First-principles data

Calculations on LaBiAl2O6 [P-3m1] with DFT-PBEsol yield a K_0 of 159 GPa.
With MACE-MPA-0 (machine-learned potential), we obtain for CoPd3Si8 [No. 47] a K_0 of 139 GPa.
Calculations on perovskite BaSnO3 (initial space group P4mm) with DFT-PBE yield a K_0 of 119 GPa. In the lab, it shows a bulk modulus of 145.87 GPa (cubic, ceramic, 298 K, about 95% dense, derived from measured E and G).
With PET-OMat-S (machine-learned potential), we obtain for Hf2Ta3C5 [No. 166] a K_0 of 276 GPa.
With PET-OMAD-S (machine-learned potential), we obtain for WRe3B8 [Imm2] a K_0 of 317 GPa.
With optB88-vdW, we obtain for AlN [No. 187] a K_0 of 100 GPa. As measured, AlN (wurtzite, P63mc) has a bulk modulus of 208 GPa.
Calculations on Sn3Si3P8 [P-6] with PET-OMat-S (machine-learned potential) yield a K_0 of 49 GPa.
Calculations on Cu2ScGaO4 [P-3m1] with SevenNet-l3i5 (machine-learned potential) yield a K_0 of 145 GPa.
Calculations on WTeO6 [No. 123] with DFT-PBEsol yield a K_0 of 220 GPa.
With DFT-r2SCAN, we obtain for NbNiSi [No. 216] a K_0 of 189 GPa.
Calculations on SnPb3C2Ge2 [No. 25] with MACE-MPA-0 (machine-learned potential) yield a K_0 of 59 GPa.
Calculations on RuIrNi [P3m1] with PET-OMat-S (machine-learned potential) yield a K_0 of 264 GPa.
Calculations on ordered PtSn0.5Si0.5 [No. 31] with PET-OMAD-S (machine-learned potential) yield a K_0 of 160 GPa.
Calculations on CsCl-type LaHg [No. 221] with DFT-PBE yield a K_0 of 50 GPa.
Calculations on ordered Mo0.75W0.25S2 [No. 44] with GFN1-xTB (tight binding) (remark: doubtful: it relaxed to a cell whose proportions differ from the given one's by over 8%) yield a K_0 of 56 GPa.
Calculations on Hf8Al4CN3 [No. 164] with SevenNet-l3i5 (machine-learned potential) yield a K_0 of 144 GPa.
With PET-OMat-S (machine-learned potential), we obtain for PbZnTe2 [No. 166] a K_0 of 45 GPa.
With SevenNet-l3i5 (machine-learned potential), we obtain for Hf3InN4 [No. 221] a K_0 of 276 GPa.
Calculations on Nb2SnC MAX phase with DFT-PBEsol yield a K_0 of 177 GPa. In the lab, it shows a bulk modulus of 180 GPa (211 MAX phase, hexagonal, powder, 300 K, high-pressure synchrotron XRD in DAC).
Calculations on NaCuSc2Te4 [No. 123] with DFT-PBE yield a K_0 of 52 GPa.
With PBE+D4, we obtain for B1 InN a K_0 of 168 GPa. In experiments on it, the bulk modulus is 170 GPa.
Calculations on ZrGe5N8 [No. 166] with SevenNet-l3i5 (machine-learned potential) yield a K_0 of 192 GPa.
Calculations on BiScAl2O6 [No. 146] with PET-OMat-S (machine-learned potential) yield a K_0 of 159 GPa.
Calculations on NbAl5 [P6322] with PET-OMAD-S (machine-learned potential) yield a K_0 of 103 GPa.
With PET-MAD-S 1.6 (machine-learned potential), we obtain for YAgZnP2 [P3m1] a K_0 of 85 GPa.
With rev-vdW-DF2, we obtain for InLiO [P4/mmm] a K_0 of 70 GPa.
With PET-MAD-S 1.6+D3(BJ) (machine-learned potential), we obtain for CdS [No. 154] (lattice fixed to that of HgS) a K_0 of 47 GPa. Experimentally, unstrained CdS (greenockite, P63mc) has a bulk modulus of 60.7 GPa (single crystal, 298 K, adiabatic, constant electric field).
With GFN1-xTB (tight binding), we obtain for ordered Ge0.5Si0.5 [No. 225] a K_0 of 109 GPa.
With PET-OMAD-S (machine-learned potential), we obtain for HfMoN [No. 31] a K_0 of 233 GPa.
Calculations on CdHg2Se3 [No. 44] with RPBE yield a K_0 of 47 GPa.
Calculations on alpha-GaN with DFT-PBEsol yield a K_0 of 193 GPa. As measured, it has a bulk modulus of 187 GPa (wurtzite, bulk material, high-pressure X-ray diffraction).
With PET-OMAD-S (machine-learned potential), we obtain for CaLa2Sc [No. 164] a K_0 of 25 GPa.